[HSE06] Sn2RhRuBa2 in #115, with the lattice vectors of Ba2RuRhGe2 (remark: doubtful: it relaxed to a cell whose proportions differ from the given one's by over 8%): minimum optical phonon frequency ω_min at the Γ point (imaginary modes negative) = 49.82 cm⁻¹
[PBEsol+D4+SOC] AuK4RbSb2 in #166: elastic stiffness coefficient c13 = 5.92 GPa, elastic stiffness coefficient c33 = 44.88 GPa, elastic stiffness coefficient c44 = 1.81 GPa, polycrystalline Poisson's ratio ν (Hill average) = 0.349
[PBEsol] Sc2RuNi in P4/mmm: Debye temperature derived from elastic moduli = 416.1 K
[PBEsol] WCa3O6 in #14, biaxially strained by +1.2% in the (100) plane: minimum optical phonon frequency ω_min at the Γ point (imaginary modes negative) = 72.98 cm⁻¹
[HSE06] ordered Ga0.75Al0.25Sb in #215, pressurized to 2 GPa: calculated minimum vertical band gap = 1.232 eV
[HISS+SOC] RuRh3 in P63/mmc: calculated band gap = 0.0 eV
[PBEsol] NiSi in #59, +3% shear deformation between [010] and [100] (remark: without LO-TO splitting): ω_max(Γ) = 418 cm⁻¹ [expt.: NiSi (Pnma): highest zone-centre phonon 398 cm⁻¹ (film, Raman scattering at room temperature)]
[OFR2] AlZn2Ta in #123 (remark: doubtful): mean Fermi speed = 7.174 10⁵ m/s